Calculated properties

When As₂In₃P (101̄0) [P3̄m1, trigonal] (13.7 Å thick film) is calculated with HSE06, the computed band gap is 0.00 eV. Experimentally, bulk As2In3P (alloy, F-43m) has a band gap of 0.7 eV (0 K, transmission edge and photoluminescence). We ran HSE06 on a (110) film of Pd₅Pt₄Zn₄ (~14 Å thick, indexed on the ordered crystal's axes) and found that its computed band gap is 0.00 eV.